First-principles data

r2SCAN meta-GGA run on Ni1 P2 Th2 in P63/mmc, (10-11) facet, non-spin-polarized finished: E_surf = 1.53 J/m2
r2SCAN+rVV10 run on Ga2 Mg1 N4 Si1 in I-42m finished: density ρ = 4.72 g/cm^3, decomposition energy (negative if stable) = 28 meV atom⁻¹, cohesive energy per atom = 5.01 eV per atom
r2SCAN meta-GGA run on La4 N1 Zn2 in C2/m, (11-2) facet finished: WF = 2.91 eV
r2SCAN+rVV10 run on La2 Te1 in I4/mmm finished: elongation of the crystal's equilibrium form = 1.08, Wulff shape flatness = 1, surface area fraction of the dominant form on the equilibrium crystal shape = 39 %, Wulff-averaged surface energy = 0.92 J/m2, formation energy ΔEf for a 5 nm crystallite = -1.008 eV per atom, sphericity of the Wulff shape = 0.96
r2SCAN+U run on Ruddlesden-Popper Sr2FeO4 finished: calculated electronic band gap = 0.00 eV
r2SCAN meta-GGA run on In8Tc(PF6)7F6 in P1, (110) surface finished: E_surf = 0.07 J/m2
DFT (PBEsol) run on Ti6ZnSn in P-6m2, (30-31) surface finished: E_surf = 1.97 J/m2
r2SCAN0 run on Sr26CaO27 in Fm-3m finished: density ρ = 5.02 g/cm^3, decomposition energy (negative if stable) = 4 meV atom⁻¹
G0W0@r2SCAN run on zircon DyVO4 (remark: 4f levels left out) finished: calculated G₀W₀ quasiparticle band gap = 5.21 eV [lab value: band gap = 3.65 eV (powder, diffuse reflectance)]
the study of doping limits (r2SCAN, against HSE06's band edges) run on Ag2MgGeTe4 in I-42m finished: n-type Fermi-level pinning position below the conduction band edge = 0.37 eV, p-type doping limit relative to the valence band maximum = 0.00 eV, lower of the n-type and p-type doping limits = 0.00 eV
r2SCAN meta-GGA run on hexagonal perovskite Ba5Ta4O15 finished: density ρ = 7.93 g/cm^3, decomposition energy (negative if stable) = -41 meV atom⁻¹, cohesive energy per atom = 6.81 eV per atom
r2SCAN meta-GGA run on In1 N3 Ti4 in P63/mmc finished: density ρ = 6.12 g/cm^3, decomposition energy (negative if stable) = -14 meV atom⁻¹, cohesive energy per atom = 6.03 eV per atom, D(EF) = 0.23 per eV per atom
r2SCAN+rVV10 run on K1 P1 Pb1 in P63mc finished: E_f = -0.39 eV per atom
r2SCAN meta-GGA run on Co1 Ni1 Si4 in R-3m finished: shear elastic modulus = 89 GPa, E = 230 GPa
r2SCAN meta-GGA run on Bi2 S1 Sc3 in Immm, (103) facet finished: E_surf = 0.44 J/m2
r2SCAN+rVV10 run on In1 Pd2 Sr2 in C2/c finished: shear elastic modulus = 25 GPa, E = 65 GPa